Be2SSe (space group I-42d), at 10 GPa
functional: LDA
V/N: 13.7 Å³ per atom

monoclinic ZrTeS4 (space group #12)
functional: rev-vdW-DF2
V/N: 23.6 Å³ per atom

tetragonal Cu2Te (copper(I) telluride) (space group #96)
functional: r2SCAN
V/N: 19.3 Å³ per atom

CaNi4O8 (space group R-3m), -0.5% uniaxial strain along [0001]
functional: HISS
V/N: 11.7 Å³ per atom

tetragonal Ta2CoRu5 (space group #139), under an applied pressure of 1.5 GPa
functional: r2SCAN
V/N: 14.0 Å³ per atom

trigonal YScInN3 (space group #156), -0.75% isotropic strain within the (10-10) plane
functional: r2SCAN
V/N: 12.8 Å³ per atom

tetragonal TiPd2 (space group #139)
functional: r2SCAN
V/N: 15.2 Å³ per atom

orthorhombic Ti2V (space group #63)
functional: OFR2
V/N: 15.6 Å³ per atom

rhombohedral PbGe8C (space group #160)
functional: PBEsol
V/N: 22.2 Å³ per atom

rhombohedral TiN (titanium nitride) (space group #160)
functional: HSE06
V/N: 9.4 Å³ per atom
measured: TiN (Fm-3m): volume 9.49 Å³/atom (diffraction)

cubic MnWV4 (space group #216)
functional: OFR2
V/N: 13.6 Å³ per atom

ScAgSe2 (space group P-421m)
functional: PET-OMat-S (machine-learned potential)
V/N: 22.1 Å³ per atom

CsN3 (space group P4/mmm)
functional: SevenNet-l3i5+D3(BJ) (machine-learned potential)
V/N: 22.8 Å³ per atom

Ti3ZnIn2 (space group P4/mmm)
functional: r2SCAN
V/N: 17.7 Å³ per atom

tetragonal K2MgI4 (space group #139)
functional: PBEsol
V/N: 40.9 Å³ per atom

orthorhombic Rb2CuAuC4 (space group #47)
functional: PET-OMat-S (machine-learned potential)
V/N: 26.9 Å³ per atom